Computed values

cubic potassium bromoplatinate by PBE -> mean atomic volume 33 Å³ per atom; vs experiment: volume = 30.80 Å³/atom (diffraction)
TaNbCN (P3m1) by PBEsol -> mean atomic volume 11 Å³ per atom
Ga4P3N (Cm), ε_biax = +2.4% in the (010) plane by GFN1-xTB (tight binding) -> mean atomic volume 21 Å³ per atom
KNaVF6 (F-43m) by PBEsol -> mean atomic volume 15 Å³ per atom
zinc-blende boron phosphide, ε_biax = -2.4% in the (110) plane by LDA -> mean atomic volume 11 Å³ per atom; vs experiment: unstrained BP (F-43m): volume = 11.77 Å³/atom (diffraction)
ordered NbAs0.25P0.75 (C2) by PET-OMat-S (machine-learned potential) -> mean atomic volume 17 Å³ per atom
fcc elemental silver by AM05 -> mean atomic volume 17 Å³ per atom; vs experiment: volume = 16.87 Å³/atom (diffraction)
ordered Zn0.25Cd0.75O (P-43m), ε_biax = -1% in the (001) plane by r2SCAN+rVV10 -> mean atomic volume 15 Å³ per atom
ordered W0.75Mo0.25S2 (Imm2), ε_biax = +0.75% in the (010) plane by PBE+D3(BJ) -> mean atomic volume 18 Å³ per atom
GaAl2As3 (Cm) by MACE-MPA-0 (machine-learned potential) -> mean atomic volume 23 Å³ per atom
MnP-type nickel monosilicide (Pnma) by GFN1-xTB (tight binding) (remark: doubtful: it relaxed to a cell whose proportions differ from the given one's by over 8%) -> mean atomic volume 14 Å³ per atom; vs experiment: volume = 12.09 Å³/atom (diffraction)
SrCu2O2 (I41/amd), ε_biax = +1% in the (110) plane by r2SCAN -> mean atomic volume 15 Å³ per atom
FeB-type LaSi (Pnma) by PBEsol -> mean atomic volume 25 Å³ per atom; vs experiment: volume = 25.16 Å³/atom (diffraction)
B2 AgCd by PBE+D3 -> mean atomic volume 19 Å³ per atom; vs experiment: volume = 18.46 Å³/atom (diffraction)
ordered Zr0.25Ti0.75O2 (C222) by rigid-ion Morse (force field) -> mean atomic volume 12 Å³ per atom
AgLiS (Cmcm), ε_biax = -1% in the (010) plane by PET-OMAD-S (machine-learned potential) -> mean atomic volume 18 Å³ per atom